First-principles data

1. GeTa<sub>4</sub>C<sub>4</sub>Sn (#156): DFT (PBEsol) volume 15.6 Å³/atom
2. ThLi<sub>2</sub>N<sub>2</sub> (#147), under 6 GPa: MACE-MPA-0 (machine-learned potential) volume 12.4 Å³/atom; vs experiment: ThLi2N2 (P-3) at ambient pressure: volume 13.11 Å³/atom (diffraction)
3. NaMg2As2 (R-3m): r2SCAN+rVV10 volume 23.0 Å³/atom
4. HgCu<sub>3</sub>NiCo<sub>3</sub> (#187): DFT (PBEsol) volume 12.0 Å³/atom
5. TiBaTe<sub>2</sub>H<sub>2</sub> (#25), (100) plane strained biaxially by +2.25%: DFT (PBE) volume 21.1 Å³/atom
6. Zn<sub>5</sub>S<sub>3</sub>Te<sub>2</sub> (#5): PET-OMat-S (machine-learned potential) volume 23.6 Å³/atom
7. MoWS<sub>3</sub>Te (#156), (0001) plane strained biaxially by +0.8%: PBE+D3(BJ) volume 19.2 Å³/atom
8. scandium aluminate (ScAlO<sub>3</sub>) (#12): rigid-ion Morse (force field) volume 10.4 Å³/atom; vs experiment: ScAlO3 (Pnma): volume 9.30 Å³/atom (293 K, diffraction)
9. brownmillerite barium indate, +2% strain applied along the [100] axis: PET-OMat-S (machine-learned potential) volume 17.8 Å³/atom; vs experiment: unstrained Ba2In2O5 (Ima2): volume 16.97 Å³/atom (diffraction)
10. zirconium germanate (ZrGeO<sub>4</sub>) (#4): DFT (PBE) volume 11.0 Å³/atom; vs experiment: ZrGeO4 (I41/a): volume 10.41 Å³/atom (diffraction)
11. ZnCd<sub>2</sub>Br<sub>6</sub> (#164): DFT-LDA volume 25.8 Å³/atom
12. Ti<sub>3</sub>HfO<sub>8</sub> (#71), +0.75% strain applied along the [010] axis: DFT (PBE) volume 11.3 Å³/atom
13. VN (P63/mmc): r2SCAN meta-GGA volume 8.6 Å³/atom; vs experiment: VN (Fm-3m): volume 8.82 Å³/atom (293 K, diffraction)
14. WPI (#187), under 1 GPa: DFT-LDA volume 19.0 Å³/atom
15. Ga<sub>3</sub>InO<sub>6</sub> (#8): DFT (PBE) volume 12.4 Å³/atom
16. Al<sub>6</sub>Fe<sub>4</sub>Mn<sub>2</sub>Zr (#71): DFT (PBE) volume 13.9 Å³/atom